DFT results

Task: estimate the DFT-PBE result for orthorhombic CoCrZr [#38].
Answer: cell parameter a 8.318 Å, b-axis lattice constant 4.976 Å and c lattice constant 8.333 Å

Q: What does DFT (r2SCAN) give for monoclinic CN4Ta4V [#8] (uniaxial strain ε = -1.5% along [001])?
A: The cell parameter a is 12.45 Å, the b-axis lattice constant is 2.948 Å, the c lattice constant is 5.730 Å, the volumetric mass density is 13.37 g/cc, the average nearest-neighbor distance ⟨dNN⟩ is 2.164 Å and the shortest C nearest-neighbour distance is 2.156 Å.

Task: estimate the DFT (r2SCAN) result for monoclinic CdCu2O4Sn [#12].
Answer: cell parameter a 11.79 Å, b-axis lattice constant 3.258 Å, c lattice constant 5.923 Å, volumetric mass density 6.262 g/cc, average nearest-neighbor distance ⟨dNN⟩ 1.918 Å and lattice parameter β (conventional cell) 100.3 deg

Task: estimate the DFT-PBEsol result for AlO3Sc perovskite.
Answer: cell parameter a 5.226 Å, b-axis lattice constant 7.209 Å, c lattice constant 4.925 Å, volumetric mass density 4.294 g/cc, average nearest-neighbor distance ⟨dNN⟩ 1.926 Å and shortest Al nearest-neighbour distance 1.885 Å
Experiment gives it a = 5.232, b = 7.205, c = 4.937 Å (283 K, diffraction, on the paper's own axes) and a density of 4.28 g/cm³ (perovskite).

Task: estimate the PBE+U result for tetragonal CuNbNiO4 [#91].
Answer: cell parameter a 6.199 Å and c lattice constant 9.306 Å

Q: What does r2SCAN+D3(BJ) give for rhombohedral In2SeTe [#160] (pressure: 4 GPa)?
A: The cell parameter a is 4.054 Å, the c lattice constant is 24.57 Å, the volumetric mass density is 6.212 g/cc, the average nearest-neighbor distance ⟨dNN⟩ is 2.691 Å, the shortest Se nearest-neighbour distance is 2.637 Å and the maximum distance from Se to its first-shell neighbors is 2.637 Å.

Q: What does DFT-PBEsol give for monoclinic C4CrTi2Zr [#12] (biaxially strained by -1% in the (001) plane)?
A: The cell parameter a is 10.05 Å, the b-axis lattice constant is 3.057 Å, the c lattice constant is 5.319 Å, the volumetric mass density is 5.912 g/cc, the average nearest-neighbor distance ⟨dNN⟩ is 2.123 Å and the shortest Ti nearest-neighbour distance is 2.109 Å.

Task: estimate the DFT-PBE result for hexagonal B2C2Cd3Pb3 [#187] (pressure: 16 GPa).
Answer: cell parameter a 3.785 Å, c lattice constant 13.69 Å, volumetric mass density 9.821 g/cc, average nearest-neighbor distance ⟨dNN⟩ 2.295 Å, shortest Pb nearest-neighbour distance 2.186 Å and maximum distance from Pb to its first-shell neighbors 2.457 Å

Task: estimate the DFT-PBE result for orthorhombic CoPW [#62] (pressure: 3 GPa).
Answer: cell parameter a 5.771 Å, b-axis lattice constant 3.742 Å, c lattice constant 6.733 Å, volumetric mass density 12.50 g/cc, average nearest-neighbor distance ⟨dNN⟩ 2.251 Å and shortest W nearest-neighbour distance 2.379 Å

Q: What does DFT-PBE give for tetragonal GaO6TaTi [#102]?
A: The cell parameter a is 4.682 Å, the c lattice constant is 9.065 Å, the volumetric mass density is 6.592 g/cc, the average nearest-neighbor distance ⟨dNN⟩ is 1.983 Å, the shortest Ta nearest-neighbour distance is 1.993 Å and the maximum distance from Ta to its first-shell neighbors is 2.015 Å.

Task: estimate the DFT-PBEsol result for orthorhombic Al2Bi3In2P [#25] (biaxially strained by -2.4% in the (010) plane).
Answer: cell parameter a 4.364 Å, b-axis lattice constant 9.099 Å, c lattice constant 6.138 Å, volumetric mass density 6.414 g/cc, average nearest-neighbor distance ⟨dNN⟩ 2.600 Å and shortest Bi nearest-neighbour distance 2.697 Å

Task: estimate the DFT-PBE result for orthorhombic Ge2N4Sn [#74] (biaxially strained by +1.5% in the (001) plane).
Answer: cell parameter a 6.163 Å, b-axis lattice constant 6.208 Å, c lattice constant 8.488 Å, volumetric mass density 6.545 g/cc, average nearest-neighbor distance ⟨dNN⟩ 1.991 Å and shortest Sn nearest-neighbour distance 2.150 Å

Task: estimate the DFT-PBEsol result for monoclinic C5Ta3WZr [#8].
Answer: cell parameter a 10.47 Å, b-axis lattice constant 3.151 Å, c lattice constant 7.737 Å, volumetric mass density 13.13 g/cc, average nearest-neighbor distance ⟨dNN⟩ 2.199 Å and lattice parameter β (conventional cell) 119.5 deg

Q: What does DFT-PBEsol give for tetragonal BaPtSi3 [#107] (uniaxial strain ε = -1.5% along [001])?
A: The cell parameter a is 4.403 Å, the c lattice constant is 9.827 Å, the volumetric mass density is 7.262 g/cc, the average nearest-neighbor distance ⟨dNN⟩ is 2.616 Å, the shortest Si nearest-neighbour distance is 2.446 Å and the maximum distance from Si to its first-shell neighbors is 2.589 Å.
In the lab, unstrained BaPtSi3 (I4mm) shows a = 4.409 Å (X-ray powder diffraction).

Q: What does DFT-PBEsol give for tetragonal Be2PtRu [#123]?
A: The cell parameter a is 2.772 Å, the c lattice constant is 5.619 Å, the volumetric mass density is 12.08 g/cc, the average nearest-neighbor distance ⟨dNN⟩ is 2.398 Å, the shortest Ru nearest-neighbour distance is 2.384 Å and the maximum distance from Ru to its first-shell neighbors is 2.384 Å.

Q: What does DFT (r2SCAN) give for NaZnF3 [Pnma] (-3% biaxial strain in the (001) plane)?
A: The cell parameter a is 5.425 Å, the b-axis lattice constant is 7.475 Å, the c lattice constant is 5.512 Å, the volumetric mass density is 4.319 g/cc, the average nearest-neighbor distance ⟨dNN⟩ is 2.051 Å and the shortest Na nearest-neighbour distance is 2.239 Å.
In experiments on NaZnF3 (Pnma), a = 5.579, b = 7.765, c = 5.409 Å (293 K, diffraction, on the paper's own axes).

Task: estimate the DFT-PBE result for WMo3N2 [Imm2] (+1.6% biaxial strain in the (100) plane).
Answer: cell parameter a 4.180 Å, b-axis lattice constant 4.308 Å, c lattice constant 8.367 Å, volumetric mass density 11.01 g/cc, average nearest-neighbor distance ⟨dNN⟩ 2.126 Å and shortest N nearest-neighbour distance 2.109 Å

Task: estimate the DFT (r2SCAN) result for tetragonal O8TiZr3 [#139] (pressure: 2 GPa).
Answer: cell parameter a 5.010 Å, c lattice constant 10.01 Å, volumetric mass density 5.939 g/cc, average nearest-neighbor distance ⟨dNN⟩ 2.139 Å, shortest Ti nearest-neighbour distance 2.124 Å and maximum distance from Ti to its first-shell neighbors 2.124 Å

Task: estimate the DFT (LDA) result for orthorhombic CGe3Pb2Si2 [#35].
Answer: cell parameter a 7.961 Å, b-axis lattice constant 15.74 Å, c lattice constant 5.614 Å, volumetric mass density 6.614 g/cc and average nearest-neighbor distance ⟨dNN⟩ 2.252 Å

Task: estimate the DFT-PBE result for orthorhombic MoW2 [#69] (uniaxial strain ε = +3% along [100]).
Answer: cell parameter a 3.272 Å, b-axis lattice constant 4.466 Å, c lattice constant 13.35 Å, volumetric mass density 15.78 g/cc, average nearest-neighbor distance ⟨dNN⟩ 2.759 Å and shortest W nearest-neighbour distance 2.759 Å

Q: What does DFT-PBEsol give for cubic double perovskite CrO6ReSr2 (biaxially strained by -1.2% in the (111) plane) (remark: doubtful)?
A: The cell parameter a is 7.732 Å, the volumetric mass density is 7.322 g/cc, the average nearest-neighbor distance ⟨dNN⟩ is 2.080 Å, the shortest Sr nearest-neighbour distance is 2.713 Å, the maximum distance from Sr to its first-shell neighbors is 2.761 Å and the (111) out-of-plane strain is 1.073 %.
Experimentally, unstrained CrO6ReSr2 (Fm-3m) has a = 7.815 Å (powder, X-ray diffraction).

Q: What does PBE+D3(BJ) give for trigonal S3SeTiW [#156] (biaxially strained by -0.75% in the (0001) plane)?
A: The cell parameter a is 3.231 Å, the c lattice constant is 12.05 Å, the volumetric mass density is 6.204 g/cc, the average nearest-neighbor distance ⟨dNN⟩ is 2.429 Å, the shortest Ti nearest-neighbour distance is 2.404 Å and the maximum distance from Ti to its first-shell neighbors is 2.410 Å.

Task: estimate the DFT-PBEsol result for CoCuAl [F-43m].
Answer: cell parameter a 5.458 Å, volumetric mass density 6.105 g/cc and average nearest-neighbor distance ⟨dNN⟩ 2.364 Å

Task: estimate the DFT-PBEsol result for tetragonal GeHf4O16Si2Sn [#115] (uniaxial strain ε = +0.8% along [001]).
Answer: cell parameter a 6.627 Å, c lattice constant 6.290 Å, volumetric mass density 7.319 g/cc, average nearest-neighbor distance ⟨dNN⟩ 1.798 Å, shortest O nearest-neighbour distance 1.644 Å and maximum distance from O to its first-shell neighbors 2.397 Å

Task: estimate the DFT-PBEsol result for PbCdS2O6 [Pm] (+1.5% biaxial strain in the (001) plane).
Answer: cell parameter a 4.428 Å, b-axis lattice constant 5.315 Å, c lattice constant 6.154 Å, volumetric mass density 5.807 g/cc, average nearest-neighbor distance ⟨dNN⟩ 1.727 Å and shortest O nearest-neighbour distance 1.532 Å

Task: estimate the DFT-PBEsol result for trigonal SSn3Te2 [#164] (uniaxial strain ε = -2% along [0001]).
Answer: cell parameter a 4.356 Å, c lattice constant 10.28 Å, volumetric mass density 6.321 g/cc, average nearest-neighbor distance ⟨dNN⟩ 3.011 Å, shortest Sn nearest-neighbour distance 2.902 Å and maximum distance from Sn to its first-shell neighbors 3.122 Å

Q: What does DFT-PBE give for FeCo3S8 [R-3] (+1% biaxial strain in the (0001) plane)?
A: The cell parameter a is 7.820 Å, the c lattice constant is 9.426 Å, the volumetric mass density is 4.881 g/cc, the average nearest-neighbor distance ⟨dNN⟩ is 2.216 Å, the shortest S nearest-neighbour distance is 2.126 Å and the maximum distance from S to its first-shell neighbors is 2.318 Å.

Q: What does DFT-PBEsol give for Ge5Si [P-3m1]?
A: The cell parameter a is 3.982 Å, the c lattice constant is 19.46 Å, the volumetric mass density is 4.863 g/cc and the average nearest-neighbor distance ⟨dNN⟩ is 2.424 Å.

Q: What does DFT-PBE give for hexagonal AlFe3Zr2 [#194]?
A: The cell parameter a is 5.035 Å and the c lattice constant is 8.149 Å.

Q: What does DFT (r2SCAN) give for monoclinic GeS6SiSn [#9]?
A: The cell parameter a is 12.88 Å, the b-axis lattice constant is 12.90 Å, the c lattice constant is 5.927 Å, the volumetric mass density is 3.093 g/cc, the average nearest-neighbor distance ⟨dNN⟩ is 2.195 Å and the lattice parameter β (conventional cell) is 116.1 deg.

Q: What does DFT-PBEsol give for orthorhombic CoFe2Ni [#47]?
A: The cell parameter a is 2.480 Å, the b-axis lattice constant is 3.477 Å, the c lattice constant is 4.995 Å, the volumetric mass density is 8.839 g/cc, the average nearest-neighbor distance ⟨dNN⟩ is 2.472 Å and the shortest Ni nearest-neighbour distance is 2.477 Å.

Task: estimate the DFT-PBEsol result for orthorhombic In2O4Zn [#62] (pressure: 1.5 GPa).
Answer: cell parameter a 10.41 Å, b-axis lattice constant 3.276 Å, c lattice constant 10.43 Å, volumetric mass density 6.704 g/cc, average nearest-neighbor distance ⟨dNN⟩ 1.997 Å and shortest O nearest-neighbour distance 1.849 Å